2H-AlN was studied in HSEsol, where its theoretical energy band gap equals 5.50 eV. As measured, it has a band gap of 6.2 eV (adamantine, 300 K). MnO₂ (space group Fd3̄m) was studied in hybrid DFT (HSE06), where its maximum atom-resolved spin moment equals 3.093 μB. In the lab, MnO2 (rutile, P42/mnm) shows an ordered moment of 2.34 μB (for Mn, neutron scattering). Within PET-MAD-S 1.6 (machine-learned potential), Zr₂Ti₃N₅ (space group R3̄m) is found to have an average volume per atom of 10.6 A^3/atom. Sr₂NbRuO₆ (space group P4/mbm) was studied in DFT (r2SCAN), where its theoretical energy band gap equals 0.00 eV. Within PET-OMat-S+D3(BJ) (machine-learned potential), CsCu₂Cl₃ (space group Cmcm) (-0.8% (001) biaxial strain) is found to have an average volume per atom of 25.1 A^3/atom. Experimentally, unstrained CsCu2Cl3 (Cmcm) has a volume of 26.35 Å³/atom (diffraction). Ge3S2Se4 (space group P3m1) (on the lattice of Sn3S2Se4) was studied in DFT (LDA) (remark: doubtful: a control may not isolate what it is meant to, or may not be quite as described), where its theoretical energy band gap equals 0.00 eV. Within DFT (PBEsol), Fe₂InO₄ (space group R3̄m) (+1.5% (0001) biaxial strain) is found to have a unit cell dimension a of 3.418 Å, a c lattice constant of 24.90 Å, a mass density of 5.743 g cm⁻³, a mean nearest-neighbor separation of 2.013 Å, a smallest first-neighbour distance of iron of 1.977 Å and a largest Fe–ligand distance in the first coordination shell of 2.147 Å. As measured, unstrained Fe2InO4 ((1,1)-type, R-3m) has a = 3.337 Å. Within r²SCAN+rVV10, Li₆SiWTe₈ (space group P4̄2m) (+1.6% biaxial (001) strain at constant perpendicular cell length) is found to have an E(ε) − E(0) of 1.068 meV/atom and an average in-plane normal stress (+ tensile, − compressive) of 0.303 GPa. In4Al2As3Sb3 (space group Cm) was studied in DFT (r2SCAN), where its mass density equals 5.155 g cm⁻³, its mean nearest-neighbor separation equals 2.630 Å, its unit cell dimension a equals 16.17 Å, its unit-cell edge length b equals 4.359 Å, its c lattice constant equals 10.48 Å and its angle between the a and c axes of the conventional cell equals 105.9 °. CaMgF₄ (space group Cmmm) (+3.6% uniaxial deformation along [100]) was studied in MACE-MPA-0 (machine-learned potential), where its E(ε) − E(0) equals 7.224 meV/atom and its longitudinal stress in uniaxial tension (+) or compression (−) equals 4.533 GPa. Y₂Ge₂Te₅ (space group P3̄m1) was studied in rVV10, where its B_0 equals 34 GPa. Ba₃PbS₄ (space group Pm3̄m) was studied in DFT (r2SCAN), where its directional harmonic mean hole mass ⟨1/m_h*⟩⁻¹ equals 0.277 m_0. Within PBE+D3(BJ), Ga₈Se₇S (space group Cm) (shear strain of +2.25% between the [100] and [010] directions) is found to have a mean nearest-neighbor separation of 2.442 Å, a smallest first-neighbour distance of gallium of 2.374 Å and a largest Ga–ligand distance in the first coordination shell of 2.496 Å. Within DFT (PBE), CuInO₂ (space group P3m1) (at p = 4 GPa) is found to have a theoretical energy band gap of 0.00 eV. Within DFT (r2SCAN), WO₂ (space group Pa3̄) is found to have an average volume per atom of 10.2 A^3/atom. Experiment gives WO2 (P21/c) a volume of 11.09 Å³/atom (diffraction). Eu₄Hf₃TiO₁₂ (space group P4/mmm) was studied in PBE+U, where its formation enthalpy equals -3.69 eV per atom. A sheet of BiSb5Se3Te6 (+1.5% uniaxial strain along a shortest lattice vector) was studied in DFT (PBEsol), where its average electron effective mass equals 0.09 m_0. K₂TaNbO₆ (space group Fm3̄m) was studied in hybrid DFT (HSE06), where its theoretical energy band gap equals 3.17 eV. When KTa0.5Nb0.5O3 (alloy) is measured, the band gap is 3.6 eV. Within vdW-DF-cx, Cu₂GaAlO₄ (space group P3̄m1) is found to have a formation enthalpy of -1.80 eV per atom. Within PBEsol+D3(BJ), Al₄PAs₃ (space group Pmm2) (-2.4% (001) biaxial strain) is found to have an average volume per atom of 21.2 A^3/atom. Li₂MgCd (space group Fm3̄m) was studied in DFT (PBE), where its mass density equals 3.336 g cm⁻³, its mean nearest-neighbor separation equals 2.898 Å, its unit cell dimension a equals 6.693 Å and its mean distance d_avg of the 8 nearest atoms from the Cd site equals 2.898 Å. GeSi₂O₆ (space group C222) was studied in DFT (r2SCAN) (remark: doubtful), where its directional harmonic mean hole mass ⟨1/m_h*⟩⁻¹ equals 3.073 m_0. Within Stillinger-Weber (force field), Hg₆SSe₅ (space group P3m1) (remark: without LO-TO splitting) is found to have a highest Γ-point phonon frequency of 334 cm-1. antifluorite Na₂S was studied in PET-OMat-S (machine-learned potential), where its ΔE relative to P63/mmc equals -101.2 meV/atom.